Simulation summary

compound, space group, case, experimental value, method, remark, result
hexagonal HfZrMo2N4, #187, "(0001) biaxial strain, ε = -1%", -, PBE, -, density of electronic states g(E) within roughly 0.4 eV on either side of the Fermi level 0.276 states/eV per atom; E_strained − E_unstrained 4.023 meV atom⁻¹; ⟨σ∥⟩ (tension positive) -5.949 GPa
Ga5AlN6, P3m1, -1.2% biaxial strain in the (0001) plane, -, PBEsol, -, calculated bandgap 2.2 eV
ZrReCo, Amm2, -, -, PBE, -, "calculated Eg sampled on the k-grid (possibly larger than the full-zone gap, set to 0 when less than 0.1 eV) 0.00 eV"
monoclinic BaCaMg4P4, #10, -, -, r2SCAN, -, length of lattice vector a 7.305 Å; unit-cell edge length b 4.296 Å; unit-cell edge length c 7.455 Å; density 2.829 g/cc; mean nearest-neighbour (NN) spacing 2.684 Å; interaxial angle β in the conventional cell 90.28 °
monoclinic Sc2AlGaO6, #8, +2.4% biaxial (010) strain at constant perpendicular cell length, -, rSCAN, doubtful, harmonic mean of the directional hole effective masses 3.151 m_e
orthorhombic Te2Ta2O9, #43, -, -, PBE, doubtful: it includes the strain energy of another functional's geometry, heat of formation -1.9 eV/atom
monoclinic VPtS2Se2, #12, under uniaxial strain of +3% in the [001] direction, -, r2SCAN+rVV10, -, density of electronic states g(E) within roughly 0.2 eV on either side of the Fermi level 0.378 states/eV per atom; spin polarisation of the electronic states near the Fermi level 54.16 %; maximum local spin moment 1.474 μ_B
CrFeO3, R32, +0.75% biaxial strain in the (11-20) plane, -, PBE, -, strain component in the direction normal to (11-20) -0.684 %
rhombohedral TaNb3C3, #160, -, -, PBE, -, density of electronic states g(E) within roughly 0.2 eV on either side of the Fermi level 0.350 states/eV per atom
rhombohedral In3GaO6, #146, -, -, MACE-MPA-0 (machine-learned potential), -, cell volume per atom 12 Å³ per atom
tetragonal NbO2, #136, same cell size and shape as VO2, -, LDA, -, density of electronic states g(E) within roughly 0.2 eV on either side of the Fermi level 0.480 states/eV per atom
beta-Co, -, -, "C11 225 GPa (298 K), C12 160 GPa (298 K)", PBEsol, doubtful, single-crystal elastic constant C11 347.7 GPa; single-crystal elastic constant C12 205.6 GPa
rhombohedral Zn2SSe, #160, under uniaxial strain of -0.8% in the [0001] direction, -, PBEsol, -, lowest ω_opt(Γ) (< 0 if imaginary) 61.02 cm-1
trigonal HfVSe4, #164, +2% biaxial (0001) strain at constant perpendicular cell length, -, PBE, -, total magnetic moment per atom 0.2 μB/atom
TiWCP, R3m, +2.4% biaxial strain in the (10-10) plane, -, PBEsol, -, strain component in the direction normal to (10-10) -1.618 %
MgGeO2, P4mm, at 3 GPa, -, rev-vdW-DF2, -, average electron effective mass 0.79 m_e